Computed values

Formula  Space group  experiment  Theory  Remark  Result
double perovskite Gd2IrMgO6  -  -  r2SCAN  -  theoretical density 8.89 g cm⁻³; energy above the lowest-energy combination of other phases 13 meV/atom; E_coh 6.14 eV atom⁻¹
AgCaCl6U  P-3, no. 147  -  r2SCAN+rVV10  -  formation energy from the elements -2.13 eV atom⁻¹
Mn4NaO8  C2/m, no. 12  -  r2SCAN  the magnetic order is undecided  total magnetic moment per atom 0.08 μB/atom
rubidium hexachloroplumbate  Fm-3m, no. 225  -  r2SCAN+rVV10  -  calculated bandgap 1.45 eV
boron oxide  Cc, no. 9  B2O3 (phase not stated): formation enthalpy -1264 kJ/mol, or -2.62 eV/atom (298 K)  HSE06  -  formation energy from the elements -2.46 eV atom⁻¹
Ge2Ni2Pr  I4/mmm, no. 139  volume 16.77 Å³/atom (diffraction)  PBE  -  volume 17.2 Å³ per atom
Au4N3Ti4  R-3m, no. 166  -  r2SCAN  -  formation energy from the elements -1.17 eV atom⁻¹
AgF4Rb  I4/mcm, no. 140  -  r2SCAN  -  E_ST (electron) 1.11 eV; separation between the self-trapped electron level and the bottom of the conduction band 2.23 eV
HB3O5  P21  -  r2SCAN  -  calculated minimum direct band gap 8.21 eV
Mn6Cr2O9  R-3  -  r2SCAN+U  -  maximum local moment m_max 4.14 μ_B; saturation magnetic polarisation J_s 0.00 T; energy of the lowest non-ferromagnetic order relative to the ferromagnetic state -47 meV per magnetic atom
NbPRh  Pnma, no. 62  -  r2SCAN  -  total magnetic moment per atom 0.00 μB/atom
YOI  P4/nmm  -  HSE06+D3  -  formation energy from the elements -2.99 eV atom⁻¹
I8Li6Pd  Fm-3m, no. 225  -  r2SCAN+rVV10  -  formation energy from the elements -1.12 eV atom⁻¹
MoTi2V  F-43m, no. 216  -  PBE  -  formation energy from the elements 0.01 eV atom⁻¹
Ta3WTe2  P4mm  -  r2SCAN+rVV10  -  formation energy from the elements -0.18 eV atom⁻¹
NaYTe2  R-3m  -  r2SCAN  -  theoretical density 4.80 g cm⁻³; energy above the lowest-energy combination of other phases -103 meV/atom; E_coh 4.02 eV atom⁻¹
Ge2Li4PtZn  R3m, no. 160  -  r2SCAN  -  shear modulus 40 GPa; Young's modulus (Y) 102 GPa
iron(II) oxide  C2/c, no. 15  FeO (Fm-3m): ordered moment 4.03 μB (for Fe, for the composition Fe₀.₉₉O, at 8 K, by neutron diffraction, on a powder)  r2SCAN  -  maximum local moment m_max 3.30 μ_B; saturation magnetic polarisation J_s 0.00 T; abs(P(E_F)) 0.0 %; energy of the lowest non-ferromagnetic order relative to the ferromagnetic state -123 meV per magnetic atom
AgCuF4  P21/c, no. 14  -  r2SCANh  -  total magnetic moment per atom 0.00 μB/atom
As2I2La2Mg  R-3m, no. 166  -  PBE  -  formation energy from the elements -1.29 eV atom⁻¹
O6Tc2Ti  P21/c, no. 14  -  r2SCAN  -  volume 10.8 Å³ per atom
MoBe2C2  P-3m1  -  PBE  -  theoretical density 5.57 g cm⁻³; energy above the lowest-energy combination of other phases 124 meV/atom; E_coh 5.97 eV atom⁻¹; density of states at the Fermi level 0.19 per eV per atom
cubic sodium antimonide  -  -  r2SCAN  -  total magnetic moment per atom 0.00 μB/atom
BeCl4KLi  Ama2, no. 40  -  PBE  -  total magnetic moment per atom 0.00 μB/atom
BaO6OsRb2  Fm-3m, no. 225  -  r2SCAN  -  volume 17.6 Å³ per atom
Se4Tl3V  I-43m, no. 217  -  r2SCAN  -  formation energy from the elements -0.66 eV atom⁻¹
lithium hexafluoroplumbate  R-3, no. 148  -  r2SCAN+rVV10  -  volume 12.0 Å³ per atom
P2S3Se3Ti  P-3, no. 147  -  HSE06  -  calculated bandgap 2.01 eV
CoP2W  P63/mmc, no. 194  -  r2SCAN  -  formation energy from the elements -0.50 eV atom⁻¹
Rb2Sn2O3  I213  -  G₀W₀@r2SCAN, before the exciton  -  one-shot GW bandgap before subtracting the exciton binding energy 2.81 eV
rubidium perchlorate  P-3m1, no. 164  -  r2SCAN+rVV10  -  total magnetic moment per atom 0.00 μB/atom
Zr4RhSi4  C2/m  -  r2SCAN  -  total magnetic moment per atom 0.00 μB/atom